DFT results

| compound | symmetry | case | method | volume [Å3/atom] | experiment |
|---|---|---|---|---|---|
| hafnium zirconium tungsten carbide (Hf4ZrW3C8) | Cm | - | SevenNet-0 (machine-learned potential) | 11.8 | - |
| ordered ZnS0.5Se0.5 | R-3m | - | PET-OMAD-S (machine-learned potential) | 17.1 | - |
| hafnium dioxide | C2/m | - | PBEsol | 14.3 | HfO2 (P21/c): volume 11.53 Å³/atom (diffraction) |
| silver lithium copper sulfide (AgLiCuS2) | I-4m2 | external pressure of 2 GPa | PBEsol | 15.1 | - |
| Zr6CN3 | R3 | ε_[0001] = +1.5%, uniaxial | PET-MAD-S 1.6 (machine-learned potential) | 14.8 | - |
| strontium mercury silicide (SrHg2Si2) | Imm2 | under biaxial strain of -1.2% in the (001) plane | SevenNet-l3i5 (machine-learned potential) | 23.1 | - |
| Sc2Al3BN6 | Cm | - | PET-OMAD-S+D3(BJ) (machine-learned potential) | 10.5 | - |
| cubic PbTiO3 | Pm-3m | - | PBE | 12.5 | PbTiO3 (P4mm): volume 12.62 Å³/atom (298 K, diffraction) |
| intermetallic NbSn2 | Fddd | ε_[010] = +1%, uniaxial | PET-MAD-S 1.6 (machine-learned potential) | 22.5 | unstrained NbSn2 (Fddd): volume 22.19 Å³/atom (diffraction) |
| MgSiSb2 | R3m | - | PBE | 31.5 | - |
| tetragonal calcium titanium trioxide perovskite | - | under biaxial strain of +2.4% in the (001) plane | r²SCAN | 11.6 | unstrained CaTiO3 (I4/mcm): volume 11.76 Å³/atom (298 K, diffraction) |
| barium zirconium iron phosphide (BaZrFe4P4) | C2/m | under biaxial strain of -0.8% in the (100) plane | PET-OMat-S (machine-learned potential) | 15.2 | - |